Q: What does DFT (PBEsol) give for MgBeZn2Se4 [Aem2]?
A: The V/N is 22 Å³ per atom.

Task: estimate the EAM (force field) result for Zr₂Ag [Cmmm].
Answer: V/N 21 Å³ per atom
Experiment gives Zr2Ag (I4/mmm) a volume of 21.08 Å³/atom (diffraction).

Q: What does rev-vdW-DF2 give for Pt₂S₃Te [C2/m]?
A: The DOS within ~0.4 eV of EF is 0.207 states/eV per atom and the relative energy vs. Pm ordering is 5.617 meV per atom.

Q: What does TM give for FeIrMnGa [F4̄3m]?
A: The formation enthalpy is -0.2 eV per atom.

Q: What does DFT (PBEsol) give for AlB₃As₄ [R3m]?
A: The formation enthalpy is 0.0 eV per atom.

Task: estimate the DFT (r2SCAN) result for ZrNi3Ge2 [P63/mmc] (on the lattice of TiNi3Ge2).
Answer: DOS within ~0.4 eV of EF 0.537 states/eV per atom

Task: estimate the hybrid DFT (HSE06) result for MgNi₂TaO₆ [R3].
Answer: magnetization M 0.3 μB/atom

Q: What does DFT (r2SCAN) give for Ta₅W₄Ni [P4/mmm]?
A: The DOS within ~0.2 eV of EF is 0.807 states/eV per atom.

Q: What does LAK give for antiperovskite Sc₃InN [Pm3̄m] (at 6 GPa)?
A: The DOS within ~0.2 eV of EF is 0.478 states/eV per atom.

Q: What does DFT (r2SCAN) give for FePt₅ [C2/m]?
A: The DOS within ~0.2 eV of EF is 0.794 states/eV per atom, the spin polarisation near the Fermi level is -14.42 % and the maximum spin magnetic moment on a single atom is 3.413 μB.

Task: estimate the DFT (r2SCAN) result for Sc₅Co [C2/m].
Answer: lattice parameter along the a axis 11.09 Å, cell length b 3.277 Å, cell parameter along the c axis 7.690 Å, density 3.635 g/cm3, mean nearest-neighbour distance 2.768 Å and interaxial angle β in the conventional cell 111.9 deg

Task: estimate the HSE06+BSE result for zinc-blende ZnO (+3.38% shear strain between [110] and [001]).
Answer: median energy of optical excitations 7.799 eV

Task: estimate the rev-vdW-DF2 result for germanium disulfide (GeS₂) [P3₁21].
Answer: computed lowest direct bandgap 1.813 eV

Q: What does optB86b-vdW give for Cu₂Ag [C2/m] (remark: doubtful: it includes the strain energy of another functional's geometry)?
A: The total-energy difference E − E_P63/mmc is -107.8 meV per atom.

Task: estimate the PBEsol+DMFT result for Ni₂Ag₂In₅Bi [P3m1].
Answer: max. long-lived d moment (PM state) 0.078 μB, largest instantaneous d-electron local moment 0.961 μB and effective mass enhancement 1.139

Task: estimate the DFT (r2SCAN) result for alpha-quartz silica (+4.5% shear strain between [0001] and [11-20]).
Answer: total energy per atom referenced to zero strain 4.780 meV per atom and σ_shear 2.626 GPa

Q: What does DFT (PBEsol) give for Mg₄Ge₃Se₅Te₂ [R3m]?
A: The formation enthalpy is -0.7 eV per atom.

Task: estimate the GLLB-SC result for CuAlSiTe4 [I-4] (-3% biaxial strain in the (001) plane).
Answer: computed VBM–CBM gap 1.8 eV

Task: estimate the rVV10 result for C₆H₉FO₄ [P2₁2₁2₁].
Answer: computed VBM–CBM gap 4.0 eV

Task: estimate the DFT (r2SCAN) result for NiPtBi₃ [P2₁/m] (+1.5% uniaxial strain along [001], other dimensions held).
Answer: DOS within ~0.2 eV of EF 0.472 states/eV per atom

Q: What does DFT (r2SCAN) give for Sc₈Mn₃SnN₂ [Amm2]?
A: The V/N is 20 Å³ per atom.

Task: estimate the MEAM (force field) result for Mn₅Ni [Pmmm].
Answer: V/N 12 Å³ per atom

Q: What does PET-OMat-S (machine-learned potential) give for Mg₃Sn₂S₂Te₃ [R3m]?
A: The V/N is 26 Å³ per atom.

Q: What does DFT (PBEsol) give for CdMnSe₂ [R3m] (remark: not the ground state)?
A: The V/N is 26 Å³ per atom.

Task: estimate the DFT (PBEsol) result for Pt₄NiCu₅ [P4/mmm].
Answer: magnetization M 0.0 μB/atom

Task: estimate the DFT (r2SCAN) result for CdZn3SeTe3 [Amm2].
Answer: formation enthalpy -0.6 eV per atom

Q: What does HSE06+D3(BJ) give for C₄H₈I₄Sn [P4̄2₁c] (at 6 GPa)?
A: The V/N is 14 Å³ per atom.
Experiment gives C4H8I4Sn (P-421c) at ambient pressure a volume of 19.25 Å³/atom (298 K, diffraction).

Q: What does PET-MAD-S 1.6 (machine-learned potential) give for SrAg2GeS3Se [P2]?
A: The V/N is 23 Å³ per atom.

Task: estimate the vdW-DF2 result for Ti₂InGa [P4/mmm].
Answer: elastic modulus C13 57.60 GPa, elastic modulus C33 142.2 GPa, elastic modulus C44 60.19 GPa, Hill-averaged Poisson ratio 0.271, longitudinal wave velocity of the polycrystalline aggregate 4.891 km s⁻¹ and vt (polycrystal) 2.740 km s⁻¹

Q: What does DFT (PBEsol) give for Ca₂MgGeN [P4/mmm]?
A: The lowest optical phonon frequency at Γ (imaginary shown as negative) is 63.49 cm^-1.

Q: What does DFT (PBEsol) give for antiperovskite tetracobalt nitride (at 16 GPa) (remark: doubtful: two programs disagree under PBEsol)?
A: The 589 nm reflectivity is 57.39 %, the imaginary refractive index (589 nm) is 3.319 and the imaginary refractive index (193 nm) is 1.779.

Task: estimate the r2SCAN+rVV10 result for BaSrCaRuO₆ [F4̄3m] (remark: not the ground state).
Answer: DOS within ~0.2 eV of EF 0.434 states/eV per atom, spin polarisation near the Fermi level 100 % and maximum spin magnetic moment on a single atom 1.201 μB